First-principles data

Experiment gives GaAs (phase not stated) a band gap of 1.43 eV (low-temperature grown). Calculations on a neutral O interstitial defect (O_{i}) in gallium arsenide (GaAs) [P3m1] (36-atom supercell) with PBE0@PBE yield a theoretical widest gap near the Fermi level of 2.094 eV and a theoretical gap between filled and empty levels of 2.094 eV.
Experimentally, SiO2 (P3221) has a band gap of 9.0 eV (quartz, approximate). Calculations on low quartz (silica) with HSE06@PBE yield a theoretical widest gap near the Fermi level of 7.537 eV and a theoretical gap between filled and empty levels of 7.537 eV.
In experiments on Mg0.2Zn0.8O (wurtzite, P63mc), the band gap is 3.58 eV (film, 300 K, UV-Vis transmittance and reflectance). With HSE06, we obtain for a neutral O vacancy defect (Vac_{O}) (site 4 of 5) in MgZn4O5 (magnesium zinc oxide) [R3m] (30-atom supercell) a theoretical widest gap near the Fermi level of 2.206 eV and a theoretical gap between filled and empty levels of 2.206 eV.
With PBEsol, we obtain for a substitutional Si impurity at the P site (Si_{P}) in MoPO5 [P4/n] (1 in every 4 substituted) a theoretical widest gap near the Fermi level of 2.177 eV and a theoretical gap between filled and empty levels of 0.000 eV.
Calculations on Cu substituting for Zn in H4CdZnO4 [P2/m] (1 in 4) with LDA yield a theoretical widest gap near the Fermi level of 1.354 eV and a theoretical gap between filled and empty levels of 1.354 eV.
Calculations on a neutral O vacancy defect (Vac_{O}) in Na3OCl [Pm-3m] (40-atom supercell) with PBE0 yield a theoretical widest gap near the Fermi level of 2.859 eV and a theoretical gap between filled and empty levels of 2.859 eV.
Calculations on WMoS3Se [P3m1] with PBE0 yield a theoretical widest gap near the Fermi level of 1.864 eV and a theoretical gap between filled and empty levels of 1.864 eV.
Calculations on a neutral S-on-Sn antisite (site 2 of 2) in HfTiSn2S8 [P3m1] (36-atom cell) with PBE+D3(BJ) yield a theoretical widest gap near the Fermi level of 0.449 eV and a theoretical gap between filled and empty levels of 0.449 eV.
With r²SCANh, we obtain for a neutral Bi vacancy in K2AgBi [Cmcm] (32-atom cell) a theoretical widest gap near the Fermi level of 0.770 eV, a theoretical gap between filled and empty levels of 0.450 eV, a net spin moment of the cell of 1 μB and a largest spin moment on one atom of 0.038 μB.
Calculations on a neutral Al vacancy defect (Vac_{Al}) (site 2 of 2) in BaPbAl4Te8 (barium lead aluminum telluride) [P422] (28-atom supercell) with PBE yield a theoretical widest gap near the Fermi level of 0.636 eV and a theoretical gap between filled and empty levels of 0.000 eV.
Calculations on NaCrSe2 (sodium chromium selenide) [R-3m] with TPSS yield a theoretical widest gap near the Fermi level of 0.873 eV and a theoretical gap between filled and empty levels of 0.873 eV.
With rVV10, we obtain for a substitutional Sb impurity at the Te site (Sb_{Te}) (site 4 of 4) in WMo3Te8 (tungsten molybdenum telluride) [P-6m2] (4.17% Sb doping) a theoretical widest gap near the Fermi level of 0.334 eV and a theoretical gap between filled and empty levels of 0.000 eV.
When undoped CdSe0.4Te0.6 (alloy) is measured, the band gap is 1.32 eV (minimum of gap versus composition). With HSE06@PBE, we obtain for a neutral Cd antisite on the Te site (Cd_{Te}) (site 3 of 3) in Cd5Se2Te3 [Cm] (30-atom supercell) (remark: doubtful) a theoretical widest gap near the Fermi level of 0.734 eV.
With PBEsol, we obtain for a neutral Al vacancy defect (Vac_{Al}) (4-fold site) in a sheet of H2Al2SO3 (32-atom supercell) a theoretical widest gap near the Fermi level of 2.533 eV and a theoretical gap between filled and empty levels of 0.161 eV.
Calculations on a neutral Si vacancy defect (Vac_{Si}) (site 3 of 4) in SnSi4C5 [P3m1] (30-atom supercell) with HSEsol (remark: doubtful: the moment doesn't fit the electron count, so bands are partly filled on this k-mesh) yield a theoretical widest gap near the Fermi level of 0.442 eV, a theoretical gap between filled and empty levels of 0.000 eV, a net spin moment of the cell of 0.667 μB and a largest spin moment on one atom of 0.084 μB.
With LAK, we obtain for neutral interstitial O (O_{i}) in lithium metasilicate (Li2SiO3) [Cmc2_1] (48-atom supercell) a theoretical widest gap near the Fermi level of 4.949 eV and a theoretical gap between filled and empty levels of 4.949 eV.
Calculations on Ge7Si [R3m] with LDA yield a theoretical widest gap near the Fermi level of 0.392 eV and a theoretical gap between filled and empty levels of 0.392 eV.
Calculations on N substituting for O (site 2 of 3) in In2Si2O7 [C2/m] (7.14% N) with LDA yield a theoretical widest gap near the Fermi level of 1.703 eV and a theoretical gap between filled and empty levels of 0.274 eV.
In the lab, BaZrO3 (Pm-3m) shows a band gap of 4.97 eV (powder, 295 K, diffuse reflectance). Calculations on cubic barium zirconate with PBEsol yield a theoretical widest gap near the Fermi level of 3.108 eV and a theoretical gap between filled and empty levels of 3.108 eV.
With PBE, we obtain for delafossite LaCuO2 [R-3m] a theoretical widest gap near the Fermi level of 2.494 eV and a theoretical gap between filled and empty levels of 2.494 eV.
Experimentally, unstrained PbF2 (CaF2 type, Fm-3m) has a band gap of 5.0 eV (approximate). Calculations on PbF2 [Immm] (under +1.6% of biaxial strain in the (110) plane) with HSE06@PBE yield a theoretical widest gap near the Fermi level of 5.670 eV and a theoretical gap between filled and empty levels of 5.670 eV.
Calculations on a neutral Zn-on-Mg antisite in Mg3ZnO4 [Pm-3m] (32-atom cell) with HSE06@PBE yield a theoretical widest gap near the Fermi level of 3.893 eV and a theoretical gap between filled and empty levels of 3.893 eV.
Calculations on a neutral Cd vacancy defect (Vac_{Cd}) (4-fold site) in Cd2PI [P3m1] (36-atom supercell) with PBE (remark: doubtful: the moment doesn't fit the electron count, so bands are partly filled on this k-mesh) yield a theoretical widest gap near the Fermi level of 0.279 eV and a theoretical gap between filled and empty levels of 0.000 eV.
Calculations on Pb5CdTe6 [P-1] with r²SCAN+rVV10 (remark: doubtful) yield a theoretical widest gap near the Fermi level of 0.965 eV and a theoretical gap between filled and empty levels of 0.965 eV.
Calculations on As substituting for Te (next to 3 Sc) in ScGe2SbTe5 [P3m1] (1 in 20) with LDA yield a theoretical widest gap near the Fermi level of 0.328 eV and a theoretical gap between filled and empty levels of 0.000 eV.
With PW91, we obtain for a neutral Bi vacancy defect (Vac_{Bi}) in bismuth oxyselenide (Bi2O2Se) [I4/mmm] (25-atom supercell) (remark: doubtful: the moment doesn't fit the electron count, so bands are partly filled on this k-mesh) a theoretical widest gap near the Fermi level of 1.154 eV and a theoretical gap between filled and empty levels of 0.000 eV.
With LDA, we obtain for a substitutional N impurity at the O site (N_{O}) (site 2 of 3) in GeSi3O8 [C2/m] (12.5% N doping) a theoretical widest gap near the Fermi level of 2.524 eV and a theoretical gap between filled and empty levels of 0.000 eV.
Calculations on a substitutional Zn impurity at the Al site (Zn_{Al}) in ScGaAlInO6 [R3] (1 in every 4 substituted) with PBE yield a theoretical widest gap near the Fermi level of 3.044 eV and a theoretical gap between filled and empty levels of 0.000 eV.
With r²SCAN+rVV10, we obtain for WMoS2Te2 [P3m1] a theoretical widest gap near the Fermi level of 0.487 eV and a theoretical gap between filled and empty levels of 0.487 eV.
Experimentally, AlP (F-43m) has a band gap of 2.5 eV (300 K). With HSEsol, we obtain for zinc-blende aluminum phosphide a theoretical widest gap near the Fermi level of 2.235 eV and a theoretical gap between filled and empty levels of 2.235 eV.
With r²SCAN, we obtain for a substitutional Li impurity at the Cd site (Li_{Cd}) in NaCdP (sodium cadmium phosphide) [P6_3mc] (1 in every 8 substituted) a theoretical widest gap near the Fermi level of 0.501 eV and a theoretical gap between filled and empty levels of 0.000 eV.
Experiment gives undoped SnCl2 (Pnma) a band gap of 3.9 eV (300 K, diffuse reflectance). With HSE06@PBE, we obtain for a substitutional Al impurity at the Sn site (Al_{Sn}) in PbCl2-type stannous chloride (12.5% Al doping) a theoretical widest gap near the Fermi level of 1.873 eV, a theoretical gap between filled and empty levels of 0.977 eV, a net spin moment of the cell of 1 μB and a largest spin moment on one atom of 0.136 μB.